[r2SCAN0] GdTaO4 (P2/c), +1% biaxial strain in the (001) plane: net spin moment = 1.17 Bohr magnetons per atom [experimental value: unstrained GdTaO4 (C2/c): saturation moment per atom = 1.147 μB (powder, saturating magnetisation at 2 K and 9 T)]
[PBEsol] cubic Gd3ScO (Pm-3m), at 3 GPa (remark: not the ground state): net spin moment = 4.29 Bohr magnetons per atom
[r2SCAN] tau-MnAl, under biaxial strain of -2.4% in the (110) plane: net spin moment = 1.31 Bohr magnetons per atom
[PBEsol] monoclinic MgNi2O3 (C2/m): net spin moment = 0.00 Bohr magnetons per atom
[HSE06] rhombohedral SrCoF6 (R-3m), +2.25% strain applied along the [1-100] axis (remark: doubtful: a missing or small moment may come from starting with too little spin, or none): net spin moment = 0.12 Bohr magnetons per atom
[PBEsol] trigonal VSi2C3 (P3m1): net spin moment = 0.05 Bohr magnetons per atom
[PBEsol] orthorhombic Y2Mn2IrRuGe4 (C222): net spin moment = 0.57 Bohr magnetons per atom
[WC] A15 Fe (Pm-3n): net spin moment = 2.26 Bohr magnetons per atom [experimental value: Fe (Im-3m): saturation moment per atom = 2.18 μB (mean moment per iron atom)]
[WC] cubic CoNi7 (Fm-3m): net spin moment = 0.73 Bohr magnetons per atom
[LDA] hexagonal Nb3VAu3 (P-6m2) (remark: not the ground state): net spin moment = 0.20 Bohr magnetons per atom
[r2SCAN] monoclinic BaCaFe (P21/m): net spin moment = 0.76 Bohr magnetons per atom
[LDA] orthorhombic Pt2Co5NiGe4 (Fmm2): net spin moment = 0.30 Bohr magnetons per atom
[MS-PBEl] trigonal V3MoS5Se3 (P3m1), at the lattice parameters of W3MoS5Se3: net spin moment = 0.24 Bohr magnetons per atom
[rVV10] trigonal VZrS3Te (P3m1), at the lattice parameters of HfZrS3Te: net spin moment = 0.20 Bohr magnetons per atom
[PBEsol] L21 TiCo2Al, under biaxial strain of +2.4% in the (001) plane: net spin moment = 0.24 Bohr magnetons per atom [experimental value: unstrained TiCo2Al (Fm-3m): saturation moment per atom = 0.1875 μB (5 K, SQUID magnetometry)]
[AM05] rhombohedral BaVF6 (R-3m): net spin moment = 0.12 Bohr magnetons per atom